DFT results

crystal	space group	theory	shear modulus μ [GPa]	Young's modulus [GPa]	Poisson's ratio	mass density [g/cc]	incompressibility K [GPa]	universal elastic anisotropy (A_U)	experimental value
tetragonal Sc2TiCo5B2	P4/mbm	r2SCAN	123	300	0.22	6.61	178	0.01	-
L12 NbRh3	-	r2SCAN	159	399	0.26	11.5	274	0.30	-
monoclinic Eu2Cd2As3	C2/m	r²SCAN+rVV10	32.9	82.3	0.25	7.22	54.5	0.32	-
CrB-type ThRu	-	r2SCAN	32.4	89.0	0.38	12.4	116	0.87	-
orthorhombic Zr6RhZn5	Immm	r2SCAN	40.2	109	0.35	7.41	122	0.98	-
HT-K2LiAlF6	-	r2SCAN	31.4	78.4	0.25	3.04	52.0	0.16	K2LiAlF6 (high-temperature form, P3m1): density = 2.998 g/cm³ (single crystal, X-ray density, X-ray diffraction)
tetragonal CaMg2BiN	P4/mmm	r2SCAN	57.4	136	0.18	5.41	71.4	0.49	-
monoclinic C4H14N2O6S2Zn	C2/c	r²SCAN+rVV10	6.5	17.8	0.38	1.86	21.4	5.2	-
triclinic Sr4Co3C5	P-1	r2SCAN	29.7	77.9	0.31	4.52	68.9	2.7	-
CaAg2Al2	P4/nmm	r2SCAN	21.3	58.0	0.36	4.99	68.8	1.1	-
monoclinic Y3FeSi3	C2/m	r2SCAN	68.0	164	0.20	4.80	91.9	0.14	-
hexagonal Sc3NiGa3Ge2	P-62m	r2SCAN	55.8	141	0.27	6.03	100	0.79	-
ScPdZnAl	F-43m	r2SCAN	39.9	108	0.35	6.34	119	1.9	-
Y2Co2Zn	C2/c	r2SCAN	29.5	77.8	0.32	6.44	69.4	0.59	-
SrPt2Zn2	I4/mmm	r2SCAN	27.9	76.5	0.37	10.2	98.0	0.46	-
triclinic PdAg2Zn9	P-1	r2SCAN	40.9	109	0.33	8.68	109	0.32	-
CuO	P42/mmc	r2SCAN	29.5	83.6	0.42	6.14	159	15	CuO (C2/c): shear modulus = 47 GPa (polycrystal, measured elastic data extrapolated to full density), Young's modulus = 125 GPa (polycrystal, measured elastic data extrapolated to full density), Poisson's ratio = 0.31 (polycrystal, measured elastic data extrapolated to full density); CuO (tenorite, C2/c): density = 6450 kg/m³, or 6.45 g/cm³
triclinic RaMnP2O7	P-1	r²SCAN+U	27.4	70.7	0.29	4.92	48.6	1.5	-
Zr2Ni9Al	P4/mmm	r2SCAN	89.5	232	0.30	8.38	192	0.51	-
tetragonal ZrFeRh4Zn2	P4/mmm	r2SCAN	86.8	227	0.31	10	199	0.24	-
tetragonal Zr3Cu2Zn	P4/mmm	r2SCAN	36.0	98.0	0.36	7.30	117	0.93	-
orthorhombic Ba2Cu5Al5	Amm2	r2SCAN	41.3	104	0.25	5.27	70.1	0.40	-
rhombohedral La2Zn12Al5	R-3m	r2SCAN	42.1	108	0.29	6.22	84.3	0.06	-
orthorhombic Hg2ZnO3	Cmc21	r2SCAN	8.8	25.6	0.46	9.26	105	7.5	-
monoclinic La2InAlO6	P21/c	r2SCAN	82.0	212	0.30	6.85	172	0.15	-
cubic CaTiF6	Fm-3m	r2SCAN	25.8	68.2	0.32	2.40	63.9	7.7	bulk modulus = 29 GPa (powder, 295 K, high-pressure X-ray diffraction)
Hf3Ni2Pt2As4	Pm	r2SCAN	55.6	146	0.31	11.9	121	0.45	-
trigonal SrZr(AsO4)2	P-3m1	r2SCAN	38.1	97.6	0.28	4.15	70.4	1.2	-
hexagonal LaMnAl11O19	P63mc	r²SCAN+U	113	286	0.27	4.37	203	0.09	-
cubic ScMgAuIn	F-43m	r2SCAN	28.1	75.7	0.35	7.94	82.9	4.3	-
tetragonal ScCoRu2C	P4/mmm	r2SCAN	126	318	0.26	8.36	222	0.27	-
triclinic NaNd(SO4)2	P-1	r2SCAN	31.3	81.1	0.29	3.89	62.9	1.4	density = 3.85 g/cm³ (pycnometry)